According to HSE06, Ag2CuTaTe4 (space group P-42m) has a calculated Eg of 1.84 eV. At the r2SCAN level, WC-type MoP (strained +3.6% in shear between [11-20] and [0001]) (remark: without LO-TO splitting) shows a highest phonon wavenumber at q = 0 (without LO–TO splitting) of 436 1/cm. Measurements on unstrained MoP (P-6m2) find a highest zone-centre phonon of 409 cm⁻¹ (single crystal, Raman at room temperature). At the HSE06 level, PtPdNi2Si2 (space group P4mm) (+0.8% strain applied along the [001] axis) shows a V/N of 12.5 A^3/atom. According to M08-HX, NaAg3ZrSe4 (space group P-43m) ((111)-plane biaxial strain: +2%) has a calculated Eg of 4.29 eV. At the M06-SX level, Cd2HgZnSe3S (space group Pmm2) ((001)-plane biaxial strain: +1.2%) shows a calculated minimum direct band gap of 1.302 eV. At the AM05 level, La3YO (space group Pm-3m) shows a V/N of 26.6 A^3/atom. At the MACE-MPA-0 (machine-learned potential) level, TaRhP (space group P-62m) shows a lowest optical-branch frequency at the BZ center (negative for an imaginary mode) of 78.10 1/cm. At the HSE06 level, SrIn5Pd2 (space group Immm) shows an electronic density of states near the Fermi level (within about 0.4 eV) of 0.291 states/eV per atom.